Q: What does HSE06 hybrid DFT give for α-nickel(II) molybdate ((100) in-plane biaxial strain of +1.6%)?
A: The largest local spin magnetic moment μ_spin is 1.749 μB, the E_strain is 4.129 meV atom⁻¹ and the average in-plane stress (tensile positive) is 3.330 GPa.
Measurements on unstrained NiMoO4 (C2/m) find an ordered moment of 1.62 μB (for Ni, 1.5 K, neutron powder diffraction).

Q: What does r2SCAN meta-GGA give for BaMg2AgSi (I4mm) ((001) in-plane biaxial strain of +2%)?
A: The volume per atom is 25.7 A^3/atom.